DFT results

[r2SCAN] V2GeAs (P21/m): G = 74 GPa, tensile modulus = 174 GPa
[the study of a defect (r2SCAN, against HSE06's band edges, with one trapped carrier's self-interaction removed)] Sc₂Mg₂O₅ (Pbam), hydrogen at an interstitial site (Hᵢ): defect formation energy for a midgap Fermi level, minimized over the allowed atomic chemical potentials = -0.10 eV
[r2SCAN+rVV10] GaLuBaO₂Se₂ (P2₁/c): theoretical density = 6.12 g/cm³, energy of cohesion = 5.28 eV atom⁻¹
[r2SCAN] Sc6Al4N3 (C2/m): E_form = -1.2 eV atom⁻¹
[r2SCAN+rVV10] BiSn₂Ba (R-3m): volume per atom = 33 Å³/atom
[r2SCAN] W₃TiHf₂ (P6₃/mmc): E_form = -0.1 eV atom⁻¹
[HSE06+D3] Rb₂S (P6₃/mmc): volume per atom = 36 Å³/atom; vs experiment: Rb2S (Fm-3m): volume = 37.31 Å³/atom (diffraction)
[r2SCAN+rVV10] Mo₂₀CsSb₈P₁₆ (P-6m2): theoretical density = 6.82 g/cm³, decomposition energy ΔE_d (compound minus competing phases) = 39 meV/atom, energy of cohesion = 4.95 eV atom⁻¹, N(E_F) = 0.53 per eV per atom
[r2SCAN] Pt₃Ni (P-1): B_0 = 242 GPa
[PBEsol] Zr₂SrN₃ (P-3m1): net magnetic moment μ = 0.0 μ_B/atom
[r2SCAN+rVV10] SnMg₂Te₃ (P6₃/mmc): theoretical density = 5.38 g/cm³, decomposition energy ΔE_d (compound minus competing phases) = 57 meV/atom, energy of cohesion = 3.16 eV atom⁻¹
[r2SCAN] TlGa₃B₄O₁₂ (R-3): E_form = -2.2 eV atom⁻¹
[r2SCAN] Ga₂BeSiN₄ (I-4): net magnetic moment μ = 0.0 μ_B/atom
[r2SCAN+rVV10] CdCaTe₂ (R-3m): E_form = -0.9 eV atom⁻¹
[a search for surface states (r2SCAN)] GaInP₂ (Pmc2₁) (remark: may differ on a face or cut of like energy): calculated part of the energy gap E_g taken up by surface states = 0.11 eV, calculated extent of occupied surface states into the band gap = 0.03 eV, calculated extent of unoccupied surface states into the band gap = 0.08 eV
[HSE06] Ca4Al2As2Se3 (R-3m): calculated smallest valence-to-conduction band separation at the same k-point = 1.85 eV, calculated band gap including spin-orbit coupling = 1.37 eV